First-principles data

Crystal & Space group & Case & observed & Method & Remark & Computed band gap Eg [eV] \\
\hline
ScBN₂ & P3m1, no. 156 & - & - & HSE03 & - & 3.03 \\
PbSnO3 & Amm2 & - & PbSnO3 (Fd-3m): band gap = 2.8 eV (powder, UV-vis diffuse reflectance) & DFT-LDA & - & 1.08 \\
Ti₂CS₂ & I4/mmm, no. 139 & under 8 GPa pressure & - & r²SCAN & - & 0.00 \\
HfZrO₄ & Pc, no. 7 & - & - & PW91 & - & 3.98 \\
SnSi₂ & I4̄m2, no. 119 & (001) plane strained biaxially by -2.25% & - & DFT-LDA & doubtful: the gap is so narrow that the bands may be crossed or inverted & 0.14 \\
Lu₂Ge₂O₅ & P3̄m1, no. 164 & under 4.5 GPa pressure & - & HSE06@PBE & - & 1.48 \\
MnWPAs & P3m1 & - & - & r²SCAN+rVV10 & not the ground state & 0.00 \\
TiNb₃Al₂C₂ & P3m1, no. 156 & - & - & DFT-LDA & - & 0.00 \\
WPtSe₄ & - & two-dimensional structure & - & GGA-PBE & - & 0.00 \\
PtCoO2 & R-3m & at 6 GPa & PtCoO2 (delafossite 3R, R-3m) at ambient pressure: band gap = 0 eV (metallic, no gap) & WC & - & 0.00 \\
ZrWO₅ & C2, no. 5 & ordered, space group Amm2 & - & PBE0 & - & 1.99 \\
Sc2Zr2O7 & Fd-3m & - & - & r²SCAN+D3(BJ) & - & 2.29 \\
YGaAl2N4 & C2/m & +1% uniaxial strain along [100] & - & HSE06@PBE & - & 3.07 \\
MoTe₂ & - & two-dimensional structure & - & WC & - & 1.18 \\
Ga₄TeSe₃ & P3m1, no. 156 & - & - & HSE06@PBE & - & 1.10 \\
Mo₂S₃Se & - & two-dimensional structure, in-plane strain: +0.5%, biaxial & - & SCAN & - & 1.60 \\
cubic WO₃ & - & uniaxial [111] strain of +3%, laterally clamped & unstrained WO3 (P21/c): band gap = 2.8 eV (approximate) & GW (G0W0@PBE) & - & 0.79 \\
BaMg₂P₂ & P3̄m1, no. 164 & (0001) plane strained biaxially by +0.75% & - & HSE06@PBE & - & 1.81 \\
CdSnSe₂ & P6̄m2, no. 187 & in the CdSnS₂ lattice & - & rVV10 & - & 0.00 \\
TlBiSe₂ & R3̄m, no. 166 & - & - & GGA-PBE & - & 0.22 \\
Pt3TeSe5 & P3m1 & +0.8% biaxial strain in the (0001) plane & - & DFT-LDA & - & 0.00 \\
HfSnSSe₃ & P3m1, no. 156 & (0001) in-plane biaxial strain of +2%, no out-of-plane cell relaxation & - & PBE+D3(BJ) & - & 0.38 \\
NaCl-type NaBr & - & - & band gap = 7.5 eV (NaCl structure) & r²SCAN & - & 4.98 \\
Ga2AlSb3 & I-4m2 & - & - & PBE+D3(BJ) & - & 0.41 \\
Sn3Si2 & Cm & -2% biaxial strain in the (001) plane & - & LAK & - & 0.44 \\
SnZnO₂ & Cm, no. 8 & under 12 GPa pressure & - & r²SCAN & doubtful: this method may have relaxed the cell to another structure than the given one & 1.45 \\
cristobalite-type BPO₄ & - & (001) plane strained biaxially by +2.25% & - & r²SCAN & - & 8.14 \\
NiSn & Pnma, no. 62 & - & - & GGA-PBEsol & - & 0.00 \\
SiO2 & P6222 & +2% biaxial strain in the (0001) plane & unstrained SiO2 (α-quartz, P3121): band gap = 8.9 eV & HSE06@PBE & - & 7.30 \\
Ti2Si3C5 & P3m1 & - & - & TPSS & - & 1.09 \\
HfS3 & P21/m & +4.5% biaxial strain in the (001) plane, other dimensions held & unstrained HfS3 (ZrSe3 type, P21/m): optical gap = 2.8 eV (optical absorption) & GW (G0W0@PBE) & - & 2.18 \\
In₃Ga₂AlSb₆ & P3m1, no. 156 & - & - & HSE & doubtful: the step to a band edge, which was taken from another method's bands, may not hold here & 0.16 \\